{"compound": "tetragonal Y₂ScInN₄", "space_group": "I-4m2", "method": "r²SCAN", "E_form [eV atom⁻¹]": -1.50}
{"compound": "GeSi2O6", "space_group": "C222", "method": "GGA-PBEsol", "remark": "doubtful: it includes the strain energy of another functional's geometry", "E_form [eV atom⁻¹]": -2.35}
{"compound": "triclinic ScInSnSiO₇", "space_group": "P1", "method": "DFT-LDA", "E_form [eV atom⁻¹]": -2.57}
{"compound": "AgCuAl2Se4", "space_group": "I-4", "method": "PBE+D3(BJ)", "remark": "doubtful: it includes the strain energy of another functional's geometry", "E_form [eV atom⁻¹]": -0.55}
{"compound": "rhombohedral BiAl₃O₆", "space_group": "R3", "method": "GGA-PBE", "E_form [eV atom⁻¹]": -2.43}
{"compound": "M'-yttrium tantalate", "space_group": "P2/c", "experiment": "formation enthalpy -2067 kJ/mol, or -3.571 eV/atom (M' monoclinic, powder, 298 K, oxide melt solution calorimetry with literature oxide enthalpies)", "method": "SCAN", "remark": "doubtful: it includes the strain energy of another functional's geometry", "E_form [eV atom⁻¹]": -3.62}
{"compound": "rhombohedral Ga₄AlSbAs₄", "space_group": "R3m", "method": "GGA-PBE", "E_form [eV atom⁻¹]": -0.33}
{"compound": "trigonal Ta₃C₂Si", "space_group": "P-3m1", "method": "GGA-PBEsol", "remark": "doubtful: it includes the strain energy of another functional's geometry", "E_form [eV atom⁻¹]": -0.52}